rSCAN run on ZrTa7C8 (space group P2/m) finished: DOS within ~0.4 eV of EF = 0.302 states/eV per atom
PBE0 run on Ge2SbScTe5 (space group P3m1), +2.4% (0001) biaxial strain finished: computed band-gap energy = 1.17 eV
PET-MAD-S 1.6 (machine-learned potential) run on Zn4S3Te (space group P3m1) finished: incompressibility = 66 GPa
DFT (LDA) run on antiperovskite ZnCo3C, constrained to the MgCo3C lattice finished: computed band-gap energy = 0.00 eV
PBE+D3(BJ) run on VReS4 (space group P-6m2), -1.5% biaxial strain in the (0001) plane finished: cell parameter a = 3.086 Å, lattice constant c = 11.48 Å, mass density = 6.406 g cm⁻³, ⟨dNN⟩ = 2.357 Å, minimum first-shell coordination distance d_min of Re = 2.396 Å, distance from rhenium to the furthest atom in its first coordination sphere = 2.396 Å
DFT (PBEsol) run on Sr2TiRuO6 (space group P4/mmm) finished: DOS within ~0.2 eV of EF = 0.373 states/eV per atom
r2SCAN+SOC run on Au4Al5Sn3 (space group P-42m) finished: DOS within ~0.4 eV of EF = 0.283 states/eV per atom
GFN1-xTB (tight binding) run on PbSi3C2Ge2 (space group P3m1), pressurized to 4 GPa finished: volume per atom = 16.3 Å³/atom
DFT (LDA) run on RePt9 (space group P-6m2), pressurized to 3 GPa finished: DOS within ~0.2 eV of EF = 1.468 states/eV per atom
DFT (PBEsol) run on YBO3 (space group Pm-3m) finished: mh* (harmonic average over directions) = 0.695 m0
PBE+D3(BJ) run on IrPtO4 (space group P-3m1), -0.8% biaxial strain in the (0001) plane finished: computed band-gap energy = 0.00 eV
DFT (r2SCAN) run on wurtzite AlN (space group P63mc), on the lattice of WN (remark: without LO-TO splitting) finished: ω_max(Γ) = 916 cm-1; vs measured: AlN (F-43m): highest zone-centre phonon 646 cm⁻¹ (film, infrared spectroscopic ellipsometry)